Simulation summary

CaYAgIn [F-43m], Pb substituting for In, 1 in 8 by r2SCAN-L → near-Fermi-level density of states (DOS, window half-width ≈ 0.4 eV) 0.499 states/eV per atom
ordered Sn<sub>0.25</sub>Si<sub>0.75</sub> [No. 115], substitutional Al impurity at the Sn site (site 2 of 2), 16.7% Al by HSE06 → computed maximum bandgap in the neighbourhood of the Fermi energy 0.211 eV, computed occupied-unoccupied gap 0.000 eV
W2S3Te [C2/m], sheet, 2 layers by HSE06+D3(BJ) → computed min. direct gap 2.018 eV, orientationally averaged effective hole mass (harmonic average) 0.680 mₑ
(001)-oriented Au<sub>2</sub>Cu surface [No. 139], 11.0 Å film by r2SCAN → near-Fermi-level density of states (DOS, window half-width ≈ 0.2 eV) 0.244 states/eV per atom
Fe3Al2Si3 [P-1], Hg substituting for Al (15-fold site), 1 in 8 by PET-MAD-S 1.6 (machine-learned potential) → ΔE<sub>sub</sub> 2.30 eV
(10-10)-oriented HgBi<sub>2</sub> surface [No. 164], 7.8 Å film by v2-sregTM (remark: doubtful) → near-Fermi-level density of states (DOS, window half-width ≈ 0.2 eV) 0.501 states/eV per atom
SrPbCdO<sub>2</sub>Cl<sub>2</sub> [No. 8], neutral Pb-on-Cd antisite defect, 28-atom cell, from the pure elements by r2SCAN → energy of formation 0.89 eV
In5GaAsSb5 [P3m1], Te substituting for As, 1 in 4 by PBEsol (remark: doubtful) → ΔE<sub>sub</sub> -0.02 eV
CaCu<sub>7</sub>O<sub>12</sub> [No. 204], neutral Cu-site vacancy (6-fold site), 40-atom cell, from the pure elements by PBEsol → energy of formation 4.11 eV
Hf<sub>2</sub>CuIn [No. 139] by PBEsol → min. optical phonon freq. at Γ (imag. as negative) 89.65 cm-1
ordered Sb<sub>2</sub>S<sub>0.5</sub>Te<sub>2.5</sub> [No. 6], substitutional Bi impurity at the Te site (site 5 of 5), 5% Bi by HSE06+D3(BJ) → computed maximum bandgap in the neighbourhood of the Fermi energy 0.266 eV, computed occupied-unoccupied gap 0.000 eV
Sr2SbBr [I41/amd] by PBEsol → min. optical phonon freq. at Γ (imag. as negative) 49.98 cm-1
ordered ScTe<sub>0.25</sub>Se<sub>0.75</sub> [No. 47], neutral Sc-site vacancy (site 3 of 3), 32-atom cell by HSE06 → near-Fermi-level density of states (DOS, window half-width ≈ 0.4 eV) 0.477 states/eV per atom
PdNb<sub>2</sub>Se<sub>5</sub>S [No. 8] by rVV10 → near-Fermi-level density of states (DOS, window half-width ≈ 0.4 eV) 0.219 states/eV per atom, energy relative to the composition-weighted average of PdNb<sub>2</sub>S<sub>6</sub> and PdNb<sub>2</sub>Se<sub>6</sub> in their C2/m forms -1.170 meV atom⁻¹
(010)-oriented ordered Cd<sub>0.6</sub>Zn<sub>0.4</sub>Te surface [No. 8], 6.7 Å film by BEEF-vdW → computed min. direct gap 1.542 eV [measured: Cd0.6Zn0.4Te (alloy, F-43m): band gap = 1.84 eV (film, 4.5 K, exciton photoluminescence plus binding energy)]
SnO2 [P-3m1], sheet, 2 layers by r2SCAN+D3(BJ) → average distance from each atom to its closest neighbor 2.094 Å, z<sub>max</sub> − z<sub>min</sub> of the atomic positions 6.566 Å, mean layer spacing 4.578 Å
VRuNiGa [I-4m2], Mn substituting for Ni, 1 in 8 by r2SCAN (remark: doubtful: the reference from which the result counts may be unsound) → ΔE<sub>sub</sub> 0.43 eV
TiW<sub>7</sub> [No. 123], neutral Ti-site vacancy, 32-atom cell, Ti-rich by r2SCAN → energy of formation 4.63 eV
γ-Ti3O5 [C2/c], P substituting for O (site 1 of 3), 1 in 20 by GFN1-xTB (tight binding) → near-Fermi-level density of states (DOS, window half-width ≈ 0.4 eV) 1.343 states/eV per atom
Ag2In, (001) film, about 12 Å thick ({0001} on the underlying hexagonal axes), with Ga for the outermost In by r2SCAN → near-Fermi-level density of states (DOS, window half-width ≈ 0.2 eV) 0.244 states/eV per atom
WMoGe4, (110) film, about 9 Å thick, with Ti for the outermost Mo by HSE06 → computed bandgap energy 0.00 eV
(10-11)-oriented Nb<sub>3</sub>N<sub>2</sub> surface [No. 167], 8.7 Å film by r2SCAN → surface formation energy 2.47 J/m^2
(10-11)-oriented CeAl<sub>2</sub>Ge<sub>2</sub> surface [No. 164], 9.7 Å film by PBEsol → computed bandgap energy 0.00 eV
Sr<sub>4</sub>TiCoO<sub>8</sub> [No. 65], substitutional As impurity at the O site (next to 1 Co), 1 in 16 by HSE06 → ΔE<sub>sub</sub> 3.79 eV
K2HOBr [P21/m] by r2SCAN → shortest interatomic contact 0.968 Å
RhPtPd4 [C2/m], (001) surface, 12.6 Å film by TM → near-Fermi-level density of states (DOS, window half-width ≈ 0.2 eV) 2.177 states/eV per atom
ZrAg<sub>5</sub> [No. 123] by PBEsol (remark: without LO-TO splitting) → highest Γ-point phonon frequency 184 cm-1
(11-20)-oriented Ni<sub>3</sub>Cu surface [No. 166], 4.9 Å film by PBEsol → near-Fermi-level density of states (DOS, window half-width ≈ 0.2 eV) 1.735 states/eV per atom, spin polarization near E<sub>F</sub> -79.32 %, largest single-site spin moment (m<sub>max</sub>) 0.744 μ_B
Sc<sub>3</sub>URe<sub>8</sub> [No. 156], neutral Re-site vacancy (site 3 of 4), 36-atom cell, from the pure elements by PBEsol → energy of formation 2.90 eV
CsO [Cmce] by HSE06 → mean atomic volume 26.5 A^3/atom [measured: CsO (Immm): volume = 26.11 Å³/atom (diffraction)]
ScSbSeTe<sub>2</sub> [No. 12], neutral Te-on-Se antisite defect (next to 6 Sb), 30-atom cell, from the pure elements by LDA (remark: doubtful: it includes the strain energy of another functional's geometry) → energy of formation 0.44 eV
ordered GaSe<sub>0.75</sub>S<sub>0.25</sub> [No. 187] by PET-OMat-S+D3(BJ) (machine-learned potential) → elastic stiffness coefficient c<sub>44</sub> 10.06 GPa, VRH Poisson's ratio 0.244